{"compound": "W2Mo3", "space_group": "C2/m", "system": "(100) surface, 12.8 Å film", "method": "PBE", "density of states within about 0.2 eV of the Fermi level [states/eV per atom]": 0.742}
{"compound": "BaSbBr", "space_group": "Fdd2, No. 43", "method": "PET-OMat-S+D3(BJ) (machine-learned potential)", "shear modulus (Hill average) [GPa]": 9.65, "Young's modulus (Hill average) [GPa]": 25.76, "Poisson's ratio (Hill average)": 0.335, "longitudinal speed of sound in a polycrystal [km/s]": 2.813, "transverse speed of sound in a polycrystal [km/s]": 1.401, "elastic Debye temperature [K]": 139.0}
{"compound": "ordered PbS0.5Te0.5", "space_group": "R-3m, No. 166", "system": "(11-20) surface plane, 8.7 Å thick", "method": "r²SCAN", "remark": "doubtful: it includes the strain energy of another functional's geometry", "surface energy [J/m2]": 0.29}
{"compound": "tetrataenite (NiFe)", "system": "(101) surface plane, 8.2 Å thick", "method": "EAM (force field)", "surface energy [J/m2]": 1.54}
{"compound": "ordered Ga0.75Al0.25N", "space_group": "C2/m, No. 12", "method": "PBE", "computed band gap [eV]": 1.01, "measured": "Ga0.75Al0.25N (alloy, P63mc): band gap 3.95 eV (film, 106 nm, 300 K, spectroscopic ellipsometry)"}
{"compound": "NbPtS4", "system": "sheet", "method": "PBE", "density of states within about 0.4 eV of the Fermi level [states/eV per atom]": 0.488}
{"compound": "WMoTe4", "space_group": "P-6m2", "system": "neutral W-on-Mo antisite, 24-atom cell, from the pure elements", "method": "rev-vdW-DF2", "remark": "doubtful", "defect formation energy [eV]": 0.60}
{"compound": "CaMgH4", "space_group": "P21/m, No. 11", "system": "(100) surface plane, 11.5 Å thick", "method": "SCAN", "electron affinity [eV]": 3.08}
{"compound": "VCrAs2", "space_group": "Pmc21, No. 26", "system": "P substituting for As (P_As) (next to 2 As, 2 Cr and 4 V), 12.5% P substitution", "method": "r²SCAN", "lattice constant a [Å]": 3.295, "lattice constant b [Å]": 6.133, "lattice constant c [Å]": 5.663, "mean distance from the doped site to its 8 nearest neighbours [Å]": 2.529, "change in volume per atom [%]": -1.477}
{"compound": "zinc-blende AlP", "system": "Se substituting for P (Se_P), site fraction 1/27", "method": "PBE+D3(BJ)", "computed widest gap near the Fermi level [eV]": 1.592, "computed gap between filled and empty levels [eV]": 0.000, "measured": "undoped AlP (adamantine, F-43m): band gap 2.41 eV (300 K)"}
{"compound": "NbMoN2", "space_group": "P3m1, No. 156", "system": "neutral vacancy on the Mo sublattice (V_Mo) (site 1 of 2), 32-atom supercell", "method": "PBE", "mean outward shift of the defect site's first shell of neighbours [Å]": 0.050, "largest shift of a host atom [Å]": 0.177}
{"compound": "SnSi3C2Ge2", "space_group": "R3m, No. 160", "method": "PET-OMat-S (machine-learned potential)", "bulk modulus [GPa]": 93}
{"compound": "CdGeO3", "space_group": "R-3c, No. 167", "system": "(11-20) surface plane, 5.3 Å thick", "method": "LDA", "computed band gap [eV]": 1.28}
{"compound": "Ni2Cu3", "space_group": "C2/m, No. 12", "method": "MACE-MPA-0 (machine-learned potential)", "energy of formation [eV/atom]": 0.02}
{"compound": "Ga2BAs3", "space_group": "Imm2, No. 44", "method": "PBE", "volume [Å³/atom]": 20.2}
{"compound": "ordered WSe1.5S0.5", "space_group": "Cm, No. 8", "system": "2D sheet, 2 monolayers", "method": "GLLB-SC", "computed smallest direct gap [eV]": 1.818}
{"compound": "Bi2S3", "space_group": "R-3m, No. 166", "system": "2D sheet, 3 monolayers", "method": "r2SCAN+D3(BJ)", "mean distance to the nearest neighbour [Å]": 2.773, "height between the outermost atoms [Å]": 25.35, "mean spacing of the layers [Å]": 9.376}
{"compound": "cubic perovskite RbZnF3", "system": "Al substituting for Zn (Al_Zn), site fraction 1/8", "method": "PBE", "remark": "doubtful", "net spin moment of the cell [μB]": 0.360, "largest spin moment on one atom [μB]": 0.010}
{"compound": "rutile SnO2", "space_group": "P42/mnm", "system": "Ge substituting for Sn, 1 in 8", "method": "PBEsol", "lattice constant a [Å]": 4.735, "lattice constant c [Å]": 3.174, "mean distance from the doped site to its 6 nearest neighbours [Å]": 1.942, "change in volume per atom [%]": -2.862}
{"compound": "InSb", "system": "(110) film, about 9 Å thick", "method": "LDA", "computed smallest direct gap [eV]": 0.796}
{"compound": "InH2F", "space_group": "P4/mmm", "system": "Hg substituting for In, 1 in 8", "method": "PBE", "lattice constant a [Å]": 3.769, "lattice constant c [Å]": 4.394, "mean distance from the doped site to its 4 nearest neighbours [Å]": 1.808, "change in volume per atom [%]": 0.059}
{"compound": "Cd8TeS3Se4", "space_group": "R3m, No. 160", "method": "PBE0@PBE", "computed band gap [eV]": 2.02}
{"compound": "B1 ZrC", "system": "(001) surface plane, 14.1 Å thick", "method": "PBE", "density of states within about 0.2 eV of the Fermi level [states/eV per atom]": 0.164}
{"compound": "NiAl3", "space_group": "P21/m, No. 11", "system": "(010) surface plane, 4.3 Å thick", "method": "r²SCAN", "remark": "doubtful", "density of states within about 0.2 eV of the Fermi level [states/eV per atom]": 0.522}